According to DFT (PBEsol), Cu2CdSiS3Se (space group #8) has a ΔHf of -0.50 eV atom⁻¹.
According to r2SCAN meta-GGA, CaYPd2 (space group #123) (remark: without LO-TO splitting) has a maximum zone-center phonon frequency (no LO-TO splitting) of 212 cm-1.
According to PET-OMat-S (machine-learned potential), VAu4 (space group #12) has a ΔHf of -0.03 eV atom⁻¹.
According to PET-OMat-S (machine-learned potential), Cu2ZnSnSeTe3 (space group #8) (+2% biaxial strain in the (001) plane) (remark: without LO-TO splitting) has a maximum zone-center phonon frequency (no LO-TO splitting) of 187 cm-1.
When unstrained GeO2 (P42/mnm) is measured, the electronic permittivity is 4.4 (along c). When unstrained GeO2 (tetragonal, rutile, P42/mnm) is measured, the refractive index is 2.05. At the DFT (PBEsol) level, rutile GeO2 (space group P42/mnm) (-1.5% biaxial strain in the (110) plane) shows a softest optical mode frequency at q = 0 (negative if unstable) of 132.3 cm-1, a ⟨ε∞⟩ of 4.315 and a mean long-wavelength refractive index of 2.077.
According to G0W0+BSE, Sr2ZnSe2F2 (space group #115) has a refractive index at 589 nm including excitonic effects of 2.236.
According to r2SCAN+rVV10, Rh4Ni (space group #87) has a ΔHf of 0.04 eV atom⁻¹.
At the optB88-vdW level, Ti4Ta4CrMo (space group #2) (-3.6% biaxial strain in the (001) plane) shows an electronic DOS in a window of about ±0.2 eV centered on the Fermi energy of 1.321 states/eV per atom, an E_strain of 34.36 meV atom⁻¹ and a mean biaxial stress (tension positive) of -9.167 GPa.
At the r2SCAN meta-GGA level, 1:2 ordered perovskite barium calcium tantalate shows a softest optical mode frequency at q = 0 (negative if unstable) of 70.87 cm-1, a ⟨ε∞⟩ of 4.209, a mean long-wavelength refractive index of 2.052 and a birefringence Δn (ne − no) of -0.032.
At the DFT (PBEsol) level, CdPbSn2S3Se (space group Pm) (on the lattice of PbGeSn2S3Se) shows a softest optical mode frequency at q = 0 (negative if unstable) of 43.51 cm-1.
Experimentally, CdSe (P63mc) has a volume of 28.05 Å³/atom (diffraction). At the PET-MAD-S 1.6 (machine-learned potential) level, cadmium selenide (space group #160) shows a cell volume per atom of 28.9 Å³ per atom.
According to r2SCAN meta-GGA, Cu7In (space group #225) has a resistivity ρ at 300 K of 3.9 micro-ohm cm.
At the DFT (PBEsol) level, TaW2Mo5 (space group #139) shows a resistivity ρ at 300 K of 4.4 micro-ohm cm.
According to DFT (PBEsol), LaCu4In (space group F-43m) (-1% biaxial strain in the (001) plane) (remark: without LO-TO splitting) has a maximum zone-center phonon frequency (no LO-TO splitting) of 233 cm-1.
According to r2SCAN meta-GGA, Cd2Hg2SSeTe2 (space group #35) has a highest zone-center phonon frequency of the computed cell of 245.8 cm-1 and an alloy formation enthalpy from the P-42m parent compounds Cd4SSeTe2 and Hg4SSeTe2 of 4.417 meV atom⁻¹.
According to AM05, YSF (space group P4/nmm) has a calculated band gap of 2.16 eV.